Al5NP3As [Imm2]
functional: PBEsol
hole mass (harmonic mean over directions): 0.383 m_e
shear modulus (Hill average): 48.68 GPa
Young's modulus (Hill average): 124.8 GPa
Poisson's ratio (Hill average): 0.281
Vickers hardness (empirical estimate): 7.351 GPa

W4SnS10 [Cm]
functional: GAM
remark: doubtful: the gap is so narrow that the bands may be crossed or inverted
calculated smallest direct gap: 0.163 eV

LaI3 [Cmcm]
functional: r2SCAN+D3(BJ)
lattice constant a: 4.434 Å
lattice constant b: 14.10 Å
lattice constant c: 10.09 Å
density: 5.469 g/cm³
mean distance to the nearest neighbour: 3.248 Å
mean spacing of the layers: 7.051 Å
experimental value: a = 4.37 Å (powder, Debye-Scherrer X-ray diffraction, on the paper's own axes), density 5.63 g/cm³

MoPtPd, thin (110)-oriented layer, film thickness ~11 Å, plane indexed on the ordered lattice, Ni replacing the outermost Pd atoms
functional: r²SCAN
density of states within about 0.2 eV of the Fermi level: 0.873 states/eV per atom

wolframite-type InVO4 [P2/c], Ni_In defect, 1/4 substitution
functional: DD-r2SCANH
calculated gap between filled and empty levels: 1.568 eV
net spin moment of the cell: 3 μB
largest spin moment on one atom: 2.060 μB

V2Ru3Ir3 [Pm], neutral V-on-Ru antisite (site 1 of 3), 32-atom cell
functional: r²SCAN
density of states within about 0.4 eV of the Fermi level: 0.855 states/eV per atom

FrNa2P [Pmmn], (100) surface, 7.4 Å thick film
functional: PBEsol
calculated band gap: 0.00 eV

Zr2In [C2/m], (001) surface, 13.8 Å thick film
functional: r²SCAN
surface energy: 1.52 J/m2

ordered Hf0.5Ti0.5N [P6_3/mmc], neutral Hf_Ti defect, 32-atom supercell
functional: r²SCAN
density of states within about 0.4 eV of the Fermi level: 0.117 states/eV per atom

SrMg5Pd2 [Immm]
functional: r²SCAN
formation energy: -0.43 eV/atom

Mg3Y2 [P4/mmm], (110) surface, 10.5 Å film
functional: HSEsol
remark: doubtful: it includes the strain energy of another functional's geometry
surface energy: 1.00 J/m2

CrAs2 [Cmc2_1], (010) surface, 17.0 Å thick film
functional: LDA
work function: 4.98 eV

Zn5S2Te3 [I-4m2], (100) surface, 6.2 Å film
functional: HSE06
remark: doubtful: the cells may differ in a second way, such as a distortion that only some of them made, so their differences needn't come from the stated change
calculated band gap: 2.28 eV

In2BiSe2S2 [Imma]
functional: HSE06
calculated band gap: 0.00 eV

Co21B6Ge2 [Fm-3m], Pt_Co defect (next to 12 Co), 1/21 substitution
functional: PBEsol+DMFT
largest lasting moment of a d shell in the paramagnet: 0.464 μB
largest instantaneous moment of a d shell: 1.508 μB

KTaO3 [Pm-3m], Zn_Ta defect, 1/8 substitution
functional: PBEsol
substitution energy: 11.10 eV